Q: What does PET-OMat-S (machine-learned potential) give for MnFe2Pd4Ni5 (space group P4mm)?
A: The bulk modulus is 123 GPa.

Task: estimate the PET-OMat-S (machine-learned potential) result for Li<sub>2</sub>BiSbO<sub>6</sub> (space group P4/m, No. 83).
Answer: bulk modulus 117 GPa

Task: estimate the rev-vdW-DF2 result for α-Sn (space group Fd-3m, No. 227).
Answer: bulk modulus 33 GPa
Experiment gives it a bulk modulus of 43 GPa (diamond cubic (alpha)).

Q: What does PET-MAD-S 1.6 (machine-learned potential) give for GaB2P3 (space group P3m1)?
A: The bulk modulus is 126 GPa.

Q: What does PBEsol give for Ba (space group Im-3m)?
A: The bulk modulus is 9 GPa.
Experimentally, it has a bulk modulus of 10 GPa.

Q: What does PBE give for KAgGeF<sub>6</sub> (space group F-43m, No. 216)?
A: The bulk modulus is 38 GPa.

Q: What does optB88-vdW give for Ag?
A: The bulk modulus is 91 GPa.
Measurements on it find a bulk modulus of 100 GPa (approximate value).

Q: What does PET-OMat-S (machine-learned potential) give for 2H-ZnSe?
A: The bulk modulus is 56 GPa.
Experimentally, ZnSe (cubic, F-43m) has a bulk modulus of 59.5 GPa (single crystal, 298 K, from single-crystal elastic constants at constant E).

Q: What does PW91 give for Au?
A: The bulk modulus is 139 GPa.
In the lab, it shows a bulk modulus of 173 GPa (fcc, 293 K, adiabatic, from elastic moduli).

Q: What does PBE give for SiMo (space group Pm-3m, No. 221)?
A: The bulk modulus is 212 GPa.

Task: estimate the PET-OMat-S (machine-learned potential) result for Mg<sub>3</sub>Ag<sub>2</sub>S<sub>4</sub> (space group P-43m, No. 215).
Answer: bulk modulus 50 GPa

Q: What does PBEsol give for LiNbO3-type MgSiO<sub>3</sub>?
A: The bulk modulus is 231 GPa.
Experimentally, MgSiO3 (perovskite, Pnma) has a bulk modulus of 258 GPa (powder, isothermal, pressure derivative assumed 4, static compression).

Q: What does PET-OMat-S (machine-learned potential) give for In<sub>4</sub>Ga<sub>2</sub>P<sub>3</sub>As<sub>3</sub> (space group Cm, No. 8)?
A: The bulk modulus is 56 GPa.

Q: What does PET-MAD-S 1.6 (machine-learned potential) give for Al<sub>4</sub>Sb<sub>3</sub>As (space group P3m1, No. 156)?
A: The bulk modulus is 55 GPa.

Task: estimate the PBE result for Ge<sub>3</sub>Si<sub>3</sub>N<sub>8</sub> (space group R3, No. 146).
Answer: bulk modulus 218 GPa

Task: estimate the PBE+D3(BJ) result for 1T-SnSe2 (space group P-3m1).
Answer: bulk modulus 34 GPa

Q: What does r2SCAN give for RuGa<sub>2</sub> (space group Fddd, No. 70) (lattice parameters set to RuAl<sub>2</sub> values)?
A: The bulk modulus is 196 GPa.

Q: What does PET-OMAD-S (machine-learned potential) give for TaNbSb2 (space group Pc)?
A: The bulk modulus is 140 GPa.

Q: What does PBEsol give for PtIn2 (space group Fm-3m)?
A: The bulk modulus is 109 GPa.

Task: estimate the MACE-MPA-0 (machine-learned potential) result for MnNbP<sub>2</sub> (space group P-3m1, No. 164).
Answer: bulk modulus 148 GPa

Q: What does MACE-MPA-0 (machine-learned potential) give for AlN?
A: The bulk modulus is 176 GPa.
Experiment gives it a bulk modulus of 210 GPa (wurtzite, derived from measured elastic constants).

Q: What does PET-OMAD-S (machine-learned potential) give for TaVC<sub>2</sub> (space group P-6m2, No. 187)?
A: The bulk modulus is 316 GPa.

Task: estimate the GFN1-xTB (tight binding) result for Ti (space group Fm-3m).
Answer: bulk modulus 152 GPa
In the lab, Ti (P63/mmc) shows a bulk modulus of 105 GPa (polycrystal, 298 K).

Q: What does SevenNet-l3i5 (machine-learned potential) give for Mn<sub>3</sub>FeNi<sub>12</sub> (space group P4/mmm, No. 123)?
A: The bulk modulus is 182 GPa.

Q: What does PBE give for SnSi<sub>3</sub>Ge<sub>4</sub> (space group P-43m, No. 215)?
A: The bulk modulus is 65 GPa.

Task: estimate the LDA result for wurtzite AlSb (space group P6<sub>3</sub>mc, No. 186).
Answer: bulk modulus 57 GPa
In the lab, AlSb (4-coordinated, F-43m) shows a bulk modulus of 57.3 GPa.

Task: estimate the PET-OMAD-S (machine-learned potential) result for TaSi<sub>5</sub>C<sub>6</sub> (space group R3, No. 146).
Answer: bulk modulus 202 GPa

Task: estimate the GFN1-xTB (tight binding) result for Ir.
Answer: bulk modulus 211 GPa
Experimentally, Ir (Fm-3m) has a bulk modulus of 355 GPa (fcc, 300 K).

Q: What does MACE-MPA-0 (machine-learned potential) give for TeMoO<sub>6</sub> (space group P4mm, No. 99)?
A: The bulk modulus is 149 GPa.

Task: estimate the PBE result for TlGaPAs (space group R3m).
Answer: bulk modulus 52 GPa

Task: estimate the PET-OMat-S (machine-learned potential) result for CoMnSb (space group I-4m2, No. 119) (remark: not the ground state).
Answer: bulk modulus 121 GPa

Q: What does PET-OMAD-S+D3(BJ) (machine-learned potential) give for Zn<sub>2</sub>NBr (space group P3m1, No. 156)?
A: The bulk modulus is 58 GPa.